Computed values

Calculations on SnLiPd2 (Fm-3m, No. 225) with hybrid DFT (HSE06) yield a volume of 15.5 Å³ per atom. Measurements on it find a volume of 15.36 Å³/atom (diffraction).

With DFT (r2SCAN), we obtain for niggliite (SnPt) a volume of 20.3 Å³ per atom. In experiments on SnPt (P63/mmc), the volume is 19.81 Å³/atom (diffraction).

Calculations on Nb2Si (I4/mcm, No. 140) with DFT (LDA) yield a volume of 15.6 Å³ per atom.

With rev-vdW-DF2, we obtain for Ba2NF (R-3m, No. 166) (at 4 GPa) a volume of 21.7 Å³ per atom.

Calculations on BiMgO3 (R-3, No. 148) (-1% biaxial strain in the (10-10) plane) with DFT (r2SCAN) yield a volume of 13.3 Å³ per atom.

With DFT (r2SCAN), we obtain for In4GaN2Sb3 (R3m) a volume of 25.2 Å³ per atom.

With B1WC, we obtain for α-quartz GeO2 (P3121, No. 152) a volume of 13.6 Å³ per atom. When it is measured, the volume is 13.54 Å³/atom (298 K, diffraction).

Calculations on PtRb2S2 (Immm, No. 71) with DFT (LDA) yield a volume of 24.4 Å³ per atom. When it is measured, the volume is 26.33 Å³/atom (diffraction).

With hybrid DFT (HSE06), we obtain for Al4Co3Rh (P4/mmm, No. 123) a volume of 11.6 Å³ per atom.

Calculations on AuPtRhMg (Pmmm, No. 47) with hybrid DFT (HSE06) yield a volume of 15.4 Å³ per atom.

With optB88-vdW, we obtain for MoWSnSe6 (Cm, No. 8) a volume of 23.3 Å³ per atom.

With hybrid DFT (HSE06), we obtain for Zn3BeSeS3 (Pmm2, No. 25) a volume of 19.2 Å³ per atom.

With HSE12s, we obtain for rutile SnO2 (P42/mnm) a volume of 11.8 Å³ per atom. Measurements on SnO2 (P42/mnm) find a volume of 11.92 Å³/atom (diffraction).

With DFT (r2SCAN), we obtain for Sn3Co2Mn (Cmmm, No. 65) (+2% biaxial strain in the (100) plane) a volume of 18.3 Å³ per atom.

Calculations on ordered Ba0.5Sr0.5Al2 (F-43m, No. 216) with hybrid DFT (HSE06) yield a volume of 24.6 Å³ per atom.

With PBEsol+D4, we obtain for AlB4As5 (R3m, No. 160) a volume of 14.9 Å³ per atom.

With HSEsol, we obtain for MnTi3Mo2 (R-3m, No. 166) a volume of 14.7 Å³ per atom.

With DFT (LDA), we obtain for ZnAgSc2 (Cmcm, No. 63) a volume of 17.7 Å³ per atom.

Calculations on ordered In0.75Al0.25N (R3m, No. 160) with HISS yield a volume of 13.9 Å³ per atom.

Calculations on Zn2SiGeSe6 (R3, No. 146) (-0.75% uniaxial strain along [0001]) with rVV10 yield a volume of 23.0 Å³ per atom.

Calculations on Y2CoZnC (P4/mmm) with optB88-vdW yield a volume of 17.9 Å³ per atom.

With MACE-MPA-0 (machine-learned potential), we obtain for Al2Ga5SbAs6 (R3m, No. 160) (+2% uniaxial strain along [11-20]) a volume of 24.6 Å³ per atom.

Calculations on Bi2Te3 (C2/m, No. 12) with r2SCAN+D4 yield a volume of 35.3 Å³ per atom. When Bi2Te3 (R-3m) is measured, the volume is 33.95 Å³/atom (diffraction).

With DFT (PBEsol), we obtain for PbGeO4 (P-421m, No. 113) a volume of 11.6 Å³ per atom.

Calculations on NiPdScMg (F-43m, No. 216) with DFT (LDA) yield a volume of 15.0 Å³ per atom.

With optB88-vdW, we obtain for L21 Ru2TiGe a volume of 14.1 Å³ per atom.

Calculations on Li4Cs2AsSb (Pmm2, No. 25) with DFT (r2SCAN) yield a volume of 29.5 Å³ per atom.

Calculations on B5N3As2 (Imm2, No. 44) with DFT (r2SCAN) yield a volume of 8.7 Å³ per atom.

Calculations on Ga2CdSe4 (P-42m, No. 111) with PBEsol+D3(BJ) yield a volume of 24.3 Å³ per atom. In experiments on Ga2CdSe4 (I-4), the volume is 25.28 Å³/atom (diffraction).

Calculations on PtCs2H2 (I4/mmm, No. 139) with DFT (PBEsol) yield a volume of 24.9 Å³ per atom.

With r2SCAN+D3(BJ), we obtain for CdI2-type SnSe2 (at 1 GPa) a volume of 25.4 Å³ per atom. As measured, SnSe2 (P-3m1) at ambient pressure has a volume of 25.74 Å³/atom (diffraction).

With GFN1-xTB (tight binding), we obtain for Ga4InPAs4 (R3m, No. 160) a volume of 24.0 Å³ per atom.